DFT results

When Fe₂Ge₄Ru₆TaTi₃ (R3̄m, no. 166) is calculated with r²SCAN, the shear modulus of elasticity is 106 GPa and the Young's modulus is 276 GPa.
When FeMnNaO₃ (P1, no. 1) is calculated with r²SCAN+U, the V/N is 13.4 Å3/atom.
When GeSc₃ (P2₁/m, no. 11) is calculated with r²SCAN, the V/N is 21.5 Å3/atom.
We ran r²SCAN+rVV10 on Co₃S₄ (C2/m, no. 12) and found that its largest atom-resolved magnetic moment is 2.08 μ_B, its magnetisation μ0M is 0.00 T and its energy of the lowest non-ferromagnetic order relative to the ferromagnetic state is -107.4 meV per magnetic atom.
We ran r²SCAN+U on Ni2SiO5 (C2/m) and found that its E_f is -1.77 eV atom⁻¹.
We ran r²SCAN+U+rVV10 on Tutton salt Tl₂Mn(SO₄)₂·6H₂O and found that its shear modulus of elasticity is 9 GPa and its Young's modulus is 25 GPa.
When alpha-BiFeO₃ is calculated with r²SCAN+U+rVV10, the ρ_calc is 8.42 g/cm³ and the energy relative to competing phases is -6 meV/atom. Experiment gives it a density of 8.331 g/cm³ (perovskite, from unit-cell volume).
We ran r²SCAN+U on CuMnO₄Si (Pnma, no. 62) and found that its ρ_calc is 4.46 g/cm³, its energy relative to competing phases is 65 meV/atom and its D(EF) is 0.19 per eV per atom.
We ran r²SCAN on the AlNb₆Ni (111) surface (Pm3̄, no. 200) and found that its vacuum work function is 3.86 eV.
When the Mg₂O₁₂Zr₅ (112) surface (P1̄, no. 2) is calculated with r²SCAN, the E_surf is 0.94 J m-2.
When BaBi₂Ti₂ (I4/mmm, no. 139) is calculated with r²SCAN, the net spin moment is 0.00 μ_B/atom.
We ran r²SCAN+rVV10 on Ga2SiS5 (C2/m) and found that its computed electronic band gap is 2.81 eV.
When BiGaMn₂Te₄Zn₂ (Pmn2₁, no. 31) is calculated with r²SCAN+rVV10, the E_f is -0.39 eV atom⁻¹.
We ran r²SCAN+rVV10 on Nb₃S₆Sb (P6₃/mcm, no. 193) and found that its net spin moment is 0.00 μ_B/atom.
When O₃PbTi (Pcca, no. 54) is calculated with r²SCAN, harmonic, the softest optical mode frequency at the Γ point (r2SCAN, negative for an unstable mode) is -10 1/cm, the maximum Γ-point phonon frequency ω_max (r²SCAN, no non-analytic term correction) is 847 1/cm, the lowest cell-doubling phonon frequency (r2SCAN, negative if imaginary) is -18 1/cm, the phonon ω_min (r2SCAN, negative if imaginary, else 0) is -18 1/cm and the maximum phonon frequency (r2SCAN) is 849 1/cm. In experiments on O3PbTi (tetragonal perovskite, P4mm), the highest zone-centre phonon is 626.8 cm⁻¹ (ceramic, 300 K, unpolarised Raman).
When 2H-S₂V is calculated with r²SCAN+rVV10, the E_f is -1.05 eV atom⁻¹.
When MgMoO (P2₁/m, no. 11) is calculated with r²SCAN, the ρ_calc is 6.57 g/cm³, the energy relative to competing phases is 71 meV/atom, the cohesive energy of the solid is 5.30 eV atom⁻¹ and the D(EF) is 0.20 per eV per atom.
When Fe5Ga4 (R-3m) is calculated with the learned potential PET-OMATPES, at its own relaxed structure and not DFT's, the V0 (MLIP-relaxed structure) is 13.86 Å3/atom, the MLIP formation energy (MLIP-relaxed structures) is -0.037 eV atom⁻¹ and the machine-learned force field energy above the hull of competing phases at MLFF-optimised geometries is 84 meV/atom.
When RhSb (Pnma, no. 62) is calculated with r²SCAN+rVV10, the E_f is -0.53 eV atom⁻¹.
We ran r²SCAN+rVV10 on Cl₄LuSc (P3̄m1, no. 164) and found that its computed electronic band gap is 0.33 eV.
We ran r²SCAN on Ni₃SiV₂ (P6₃/mmc, no. 194) and found that its largest atom-resolved magnetic moment is 1.28 μ_B, its magnetisation μ0M is 0.64 T, its magnitude of the spin polarisation P at the Fermi energy is 2 % and its energy of the lowest non-ferromagnetic order relative to the ferromagnetic state is 9.9 meV per magnetic atom.
We ran r²SCAN on ClKO₃ (P6̄, no. 174) and found that its net spin moment is 0.00 μ_B/atom.
We ran r²SCAN on L21 Co₂GeTi and found that its ρ_calc is 8.10 g/cm³, its energy relative to competing phases is -50 meV/atom, its cohesive energy of the solid is 5.01 eV atom⁻¹ and its D(EF) is 0.20 per eV per atom.
We ran r²SCAN on C₅Co₂GaTi₅ (P4/mmm, no. 123) and found that its ρ_calc is 5.85 g/cm³, its energy relative to competing phases is 44 meV/atom, its cohesive energy of the solid is 6.42 eV atom⁻¹ and its D(EF) is 0.43 per eV per atom.